Simulation summary

1. Zn6Mn2Ge in C2/m, no. 12: DFT (r2SCAN) bulk modulus B 87 GPa
2. Pb2Cu7(AsO4)6 in P-1: DFT (r2SCAN) bulk modulus B 89 GPa
3. Ga3Cu2Mg2 in C2/m, no. 12: DFT (r2SCAN) bulk modulus B 82 GPa
4. RhRuMnHf in F-43m, no. 216: DFT (r2SCAN) bulk modulus B 191 GPa
5. La4Ni3O8 in I4/mmm: r2SCAN+U bulk modulus B 142 GPa; vs expt.: bulk modulus = 134 GPa (synchrotron powder XRD in a diamond anvil cell)
6. Cu3K2P4O12F4 in P21/c, no. 14: DFT (r2SCAN) bulk modulus B 36 GPa
7. Sn3InAg4La2 in P-4m2, no. 115: DFT (r2SCAN) bulk modulus B 73 GPa
8. manganese metasilicate clinopyroxene: r2SCAN+U bulk modulus B 83 GPa; vs expt.: bulk modulus = 102 GPa (clinopyroxene P21/c)
9. Zn2Ga2O5 in R3m: DFT (r2SCAN) bulk modulus B 184 GPa
10. MnV3S8 in P63mc: DFT (r2SCAN) bulk modulus B 59 GPa
11. GaInRh2 in P4/mmm, no. 123: DFT (r2SCAN) bulk modulus B 188 GPa
12. PtCoY2 in Pmc21, no. 26: DFT (r2SCAN) bulk modulus B 83 GPa
13. AuTi5Sb3 in P63/mcm, no. 193: DFT (r2SCAN) bulk modulus B 128 GPa
14. Hf15SiO32 in P1: DFT (r2SCAN) bulk modulus B 196 GPa
15. Sr5Pd2Ga in I4/mcm: DFT (r2SCAN) bulk modulus B 30 GPa
16. Eu2LiSi3 in C2/m, no. 12: DFT (r2SCAN) bulk modulus B 55 GPa
17. ZrCa2Si4O12 in P21/m, no. 11: DFT (r2SCAN) bulk modulus B 92 GPa
18. AlCuDy in P-62m, no. 189: DFT (r2SCAN) bulk modulus B 90 GPa
19. Ga3Rh4Mg in R-3m, no. 166: DFT (r2SCAN) bulk modulus B 192 GPa
20. KAsF6 (potassium hexafluoroarsenate) in R-3, no. 148: DFT (r2SCAN) bulk modulus B 21 GPa
21. Ga2Ni3Y in P6/mmm, no. 191: DFT (r2SCAN) bulk modulus B 139 GPa
22. Cu2C5NH4SBr in Pc, no. 7: DFT (r2SCAN) bulk modulus B 26 GPa
23. LiHSO4 in P21/c: r2SCAN+rVV10 bulk modulus B 25 GPa
24. CaNi12 in I4/mmm: DFT (r2SCAN) bulk modulus B 164 GPa
25. NbTiB4 in I-4m2, no. 119: DFT (r2SCAN) bulk modulus B 285 GPa
26. Sc3FeRu4 in P4/mmm: DFT (r2SCAN) bulk modulus B 164 GPa
27. Y2PdPt3Ge4 in P-4m2: DFT (r2SCAN) bulk modulus B 142 GPa
28. CuCoZr2 in P21/m, no. 11: DFT (r2SCAN) bulk modulus B 124 GPa
29. YBiOSe2 in P4/nmm: r2SCAN+rVV10 bulk modulus B 66 GPa
30. LiNH2SO3 in Pca21: DFT (r2SCAN) bulk modulus B 15 GPa
31. MnZnCa3O6 in R-3c, no. 167: r2SCAN+U bulk modulus B 136 GPa
32. Dy3NS3 in Pnma, no. 62: DFT (r2SCAN) bulk modulus B 75 GPa